* Rb$_{2}$SnH$_{5}$F (space group I4mm): r²SCAN median energy of the optical transitions 8.066 eV
* Sr$_{2}$MgMoO$_{6}$ (space group P$\bar{1}$): HSE06 onset of strong absorption (10 per μm) 4.137 eV, reflectance at 589 nm 14.27 %, refractive index at 589 nm 2.214, extinction coefficient at 589 nm 0.000, refractive index at 193 nm 1.487, extinction coefficient at 193 nm 0.867
* Hf$_{2}$ZrSiO$_{8}$ (space group Pm): GGA-PBEsol mean distance from the Si site to its 5 nearest neighbours 1.782 Å
* N (space group R-3c): RS-DDH (remark: doubtful: the pseudopotential, basis or grid may have caused an error) computed band gap 13.94 eV; vs expt.: N2 (Pa-3): optical gap 8.5 eV (film, 6 K, VUV absorption)
* IrCo$_{2}$PtSi$_{4}$ (space group Pmmm): r²SCAN net moment 0.21 μB/atom
* Ni$_{7}$Ga (space group I4/mmm): GGA-PBEsol elastic constant C13 182.0 GPa, elastic constant C33 295.7 GPa, elastic constant C44 134.0 GPa, largest spin moment on one atom 0.490 μB, Poisson's ratio (Hill average) 0.309, longitudinal speed of sound in a polycrystal 6.094 km/s
* K5BiO5 (space group C2/m): MACE-MPA-0 (machine-learned potential) lowest optical phonon at the zone centre (negative if imaginary) -259.0 cm⁻¹
* Zr$_{2}$Ti$_{4}$GeAs$_{2}$ (space group Amm2), under an applied pressure of 4.5 GPa: WC density of states within about 0.2 eV of the Fermi level 0.532 states/eV per atom
* La$_{2}$TiNiO$_{6}$ (space group R$\bar{3}$): r²SCAN largest spin moment on one atom 1.641 μB; vs expt.: La2TiNiO6 (P21/c): ordered moment 2.05 μB (for Ni, 1.5 K, neutron powder diffraction)
* CaCuOSe (space group P4/nmm), keeping the CaCuOTe lattice: PBEsol+DMFT largest lasting moment of a d shell in the paramagnet 0.005 μB, largest instantaneous moment of a d shell 0.153 μB, mass enhancement of the quasiparticles 1.000
* Pt$_{2}$AgIn$_{4}$ (space group R$\bar{3}$m): LDA density of states within about 0.2 eV of the Fermi level 0.413 states/eV per atom
* SnAu$_{2}$H$_{8}$ (space group P$\bar{1}$), ε_[100] = +0.8%, uniaxial: rev-vdW-DF2 volume 11.5 Å³/atom
* TiSnSSe3 (space group Cm): rev-vdW-DF2 energy of formation -0.74 eV/atom
* Lu$_{3}$Ru$_{2}$Al (space group P4/mmm), -1.2% biaxial strain parallel to (001): r²SCAN volume 19.3 Å³/atom
* FeSnPb (space group Ima2), spin-restricted: GGA-PBEsol computed band gap 0.00 eV
* Sn6Se5S (space group P-62m): MACE-MPA-0 (machine-learned potential) bulk modulus 45 GPa
* rock salt ScN (space group Fm$\bar{3}$m), -0.75% biaxial strain parallel to (110): HSE06 density 4.382 g/cm³, mean distance to the nearest neighbour 2.228 Å, shortest distance from N to its first shell of neighbours 2.228 Å, longest distance from N to its first shell of neighbours 2.240 Å, strain normal to the (110) plane 0.331 %; vs expt.: unstrained ScN (Fm-3m): density 4.2 g/cm³
* C$_{6}$H$_{18}$Si$_{2}$Po (space group C2/c): SG4 mean electron mass 0.52 m_e
* MnCd$_{7}$SeTe$_{7}$ (space group Pmm2): SevenNet-0 (machine-learned potential) (remark: without LO-TO splitting) top optical phonon 179 cm-1
* thortveitite-type Zn$_{2}$V$_{2}$O$_{7}$: GGA-PBEsol (remark: doubtful) hole mass (harmonic mean over directions) 2.442 m_e
* NpB$_{12}$ (space group Fm$\bar{3}$m): LDA+SOC net moment 0.00 μB/atom
* VPd$_{3}$ (space group P6$_{3}$/mmc), +1.5% biaxial strain in (0001), no Poisson relaxation: GGA-PBEsol computed band gap 0.00 eV
* Sr$_{2}$Pd$_{3}$CuBi$_{4}$ (space group P$\bar{4}$m2): LDA computed band gap 0.00 eV
* CI$_{2}$Se$_{4}$ (space group Pna2$_{1}$): DD-r2SCANH computed smallest direct gap 2.574 eV
* AlGeSb (space group P$\bar{3}$m1), keeping the GaGeSb lattice: GGA-PBEsol density of states within about 0.2 eV of the Fermi level 0.072 states/eV per atom
* wurtzite-derived Mg$_{2}$PN$_{3}$, -1.2% biaxial strain parallel to (100): vdW-DF-C09 computed smallest direct gap 4.464 eV
* C$_{7}$H$_{4}$NiO$_{2}$S$_{7}$ (space group C2/c), under an applied pressure of 2 GPa: rVV10 volume 13.6 Å³/atom; vs expt.: C7H4NiO2S7 (C2/c) at ambient pressure: volume 15.38 Å³/atom (diffraction)
* orthorhombic HgO, -1.6% biaxial strain parallel to (010): LDA (remark: doubtful: it relaxed to a cell whose proportions differ from the given one's by over 8%) hole mass (harmonic mean over directions) 0.712 m_e, energy relative to the unstrained cell 4.976 meV/atom, mean in-plane stress, positive in tension -3.685 GPa
* PbHgZnTe$_{3}$ (space group I4mm), under an applied pressure of 1 GPa: HSE06 density of states within about 0.2 eV of the Fermi level 0.376 states/eV per atom
* TiAu$_{2}$In (space group P4/mmm): HSE06 energy of formation -0.34 eV/atom
* Ti$_{4}$Co$_{3}$ (space group R$\bar{3}$): PET-OMat-S (machine-learned potential) elastic constant C44 43.94 GPa, Poisson's ratio (Hill average) 0.354, longitudinal speed of sound in a polycrystal 5.670 km/s, transverse speed of sound in a polycrystal 2.693 km/s, elastic Debye temperature 377.9 K
* HfMoZr4N6 (space group Pm), +2.4% uniaxial strain along [001]: r²SCAN density of states within about 0.4 eV of the Fermi level 0.316 states/eV per atom, energy relative to the unstrained cell 6.511 meV/atom, uniaxial stress, positive in tension 7.552 GPa